Formula; Space group; System; observed; Method; Remark; Result
Cs2FCl; P4/mbm; -; -; SevenNet-0 (machine-learned potential); -; V/N 34.4 Å³ per atom
Ga4SbAs3; P-43m; -; -; PBE; -; K_0 55 GPa
Ta3Mo4; C2/m; -; -; PET-OMAD-S (machine-learned potential); -; K_0 227 GPa
Mn5Fe5B4Si2; Cm; -1% biaxial strain in the (001) plane; -; PET-OMat-S (machine-learned potential); -; V/N 9.7 Å³ per atom
Sr3Ca3Au2ZnHg; Amm2; +2.4% biaxial strain in the (001) plane, other dimensions held; -; LDA; doubtful; density of electronic states g(E) within roughly 0.2 eV on either side of the Fermi level 0.571 states/eV per atom
tetragonal zirconium oxide; -; -0.5% biaxial strain in the (001) plane; "ZrO2 (tetragonal, P42/nmc): refractive index = 2.05 (film, visible region, approximate); unstrained ZrO2 (phase not stated): size of the birefringence = 0.07; unstrained ZrO2 (tetragonal, P42/nmc): electronic permittivity = 4.9 (orientation average)"; PBEsol; -; "frequency of the lowest Γ-point optical mode (negative values denote imaginary frequencies) 127.6 1/cm; mean electronic dielectric constant ε_∞ 5.588; direction-averaged n(0) 2.364; Δn (n_e − n_o) -0.115"
SnSe2 (tin(IV) selenide); Fd-3m; -; SnSe2 (P-3m1): volume = 25.74 Å³/atom (diffraction); PET-OMat-S (machine-learned potential); -; V/N 27.8 Å³ per atom
In4Al3P3As4; R3m; -1% biaxial strain in the (0001) plane; -; GFN1-xTB (tight binding); -; V/N 24.2 Å³ per atom
cubic lead hafnium oxide; Pm-3m; started as Pmmm; -; SevenNet-l3i5 (machine-learned potential); -; heat of formation -2.55 eV atom⁻¹
Zr2TiSnTe8; P2/m; +2% uniaxial strain along [100]; -; PBE+D3(BJ); -; "lattice constant a 6.526 angstrom; cell length b 7.894 angstrom; lattice parameter c 6.771 angstrom; D_calc 6.522 g/cm3; mean nearest-neighbour (NN) spacing 2.821 angstrom; shortest Te–neighbor distance in the first coordination shell 2.746 angstrom"
Ge4S2SeTe; Pm; -; -; r2SCAN; -; calculated energy gap 0.68 eV
rock-salt zirconium monocarbide; -; -; -; AM05; -; "density of electronic states g(E) within roughly 0.2 eV on either side of the Fermi level 0.154 states/eV per atom; average Fermi velocity 5.610 10⁵ m/s"
WRu11; R32; -; -; GFN1-xTB (tight binding); -; frequency of the lowest Γ-point optical mode (negative values denote imaginary frequencies) 102.7 1/cm
NbMo; Cmmm; -; -; r2SCAN; -; K_0 224 GPa
HfTiWN3; P3m1; -; -; WC; -; heat of formation -1.49 eV atom⁻¹
CuAu-ordered GaInSb2; P-4m2; -; -; PBEsol; -; V/N 31.5 Å³ per atom
Gd6Ru2Ga; Immm; -; -; PBE+U; -; largest local magnetic moment (spin contribution) 7.010 μ_B
cubic boron monoarsenide; F-43m; -; highest zone-centre phonon = 697.7 cm⁻¹ (zinc blende, single crystal, Raman spectroscopy); r2SCAN+D3(BJ)-ATM; without LO-TO splitting; maximum zone-center phonon frequency (no LO-TO splitting) 703 1/cm
SnGe; C2/m; -; -; PBEsol; without LO-TO splitting; maximum zone-center phonon frequency (no LO-TO splitting) 163 1/cm
Al2PAs; R3m; -; -; PBEsol; -; heat of formation -0.50 eV atom⁻¹
TaNbSe8; P422; -; -; PET-OMAD-S (machine-learned potential); -; V/N 22.0 Å³ per atom
Mn3SnN; R-3m; at 12 GPa; -; LDA; -; calculated energy gap 0.00 eV
trigonal barium silicide; P-3m1; -; BaSi2 (Pnma): formation enthalpy = -140 kJ/mol (powder, Knudsen effusion vapour pressures); PBEsol; -; heat of formation -0.42 eV atom⁻¹
Cd7HgS8; Cm; -; -; Stillinger-Weber (force field); -; K_0 62 GPa
TaNbO4; Cmmm; -; -; r2SCAN; doubtful: it includes the strain energy of another functional's geometry; heat of formation -2.82 eV atom⁻¹
Ba3HfO5; I4/mcm; -; -; LDA; -; heat of formation -3.19 eV atom⁻¹
CdI2-type hafnium(IV) selenide; -; -1.5% uniaxial strain along [11-20], other dimensions held; unstrained HfSe2 (1T, P-3m1): smallest direct gap = 2.02 eV (reflectivity); PBEsol0; -; calculated direct band gap 2.700 eV
Sc2InN3; C2/m; -; -; LDA; -; calculated energy gap 0.90 eV
InB3N4; P-43m; -; -; PBE; without LO-TO splitting; maximum zone-center phonon frequency (no LO-TO splitting) 981 1/cm
SiO2; C2/c; -1.6% uniaxial strain along [001]; unstrained SiO2 (C2/c): volume = 17.22 Å³/atom (diffraction); non-SCC DFTB (tight binding); -; V/N 13.7 Å³ per atom
spinel trisilicon tetranitride; -; -0.75% biaxial strain in the (001) plane; unstrained Si3N4 (cubic spinel, Fd-3m): band gap = 4.8 eV (powder, soft X-ray absorption and emission spectroscopy); HSE06@PBE; -; calculated direct band gap 4.738 eV
TlGaSeTe; P-6m2; -; -; PBE; -; calculated energy gap 0.00 eV